At the RPBE level, Zr3VN4 [Pm-3m] shows a net spin moment of 0.00 μB/atom.
According to LDA, Ni3Ga2Sn2 [Cm] (remark: doubtful: it includes the strain energy of another functional's geometry) has a formation energy from the elements of -0.27 eV per atom.
According to PBE, CeCuGeH [P-3m1] has a density ρ of 7.341 g/cm³, an average nearest-neighbour interatomic distance of 2.134 angstrom, a unit-cell edge length a of 4.167 angstrom, a cell parameter along the c axis of 8.344 angstrom and an average distance from the Ge site to its 4 nearest neighbors of 2.480 angstrom.
At the rev-vdW-DF2 level, a sheet of SnSTe (on the lattice of MoSTe) (remark: doubtful) shows a WF of 6.41 eV.
According to PBE+D3(BJ), CdZnSe2 [P3m1] has an atomic volume of 25.4 A^3/atom.
According to PBEsol, BaTiO3 [Pm-3m] (at the lattice parameters of BaZrO3) has an electron effective mass m* of 0.65 mₑ. When unstrained BaTiO3 (P4mm) is measured, the electron mass is 6.5 m_e.
At the PBE level, Mn3S4 [Fd-3m] (+3.6% biaxial strain in the (111) plane) shows an atomic volume of 18.6 A^3/atom.
According to PBEsol, LiBiTi2O6 [R3] (-1.5% (0001) biaxial strain) has a unit-cell edge length a of 5.284 angstrom, a cell parameter along the c axis of 13.73 angstrom, a density ρ of 6.119 g/cm³, an average nearest-neighbour interatomic distance of 1.937 angstrom, a minimum first-shell coordination distance d_min of O of 1.853 angstrom and a longest O bond length in the first coordination shell of 2.357 angstrom.
According to RPBE, HfN [P63mc] has an electronic density of states near the Fermi level (within about 0.2 eV) of 0.721 states/eV per atom and a ⟨vF⟩ of 3.761 10⁵ m/s.
At the SevenNet-l3i5 (machine-learned potential) level, Nb4Ag [I4/mmm] (remark: doubtful: it relaxed to a cell whose proportions differ from the given one's by over 8%) shows a frequency of the lowest Γ-point optical mode (negative values denote imaginary frequencies) of 96.13 cm⁻¹.
According to r²SCAN, cubic HfO2 (remark: doubtful: it includes the strain energy of another functional's geometry) has a formation energy from the elements of -3.84 eV per atom. In the lab, HfO2 (monoclinic, P21/c) shows a formation enthalpy of -1144.7 kJ/mol (298 K).
According to PBE+D3(BJ), CdCl2 [R-3m] (+1.5% uniaxial strain along [1-100]) has a computed energy band gap of 3.39 eV. As measured, unstrained CdCl2 (R-3m) has a band gap of 6.4 eV (single crystal, near-normal-incidence reflectance).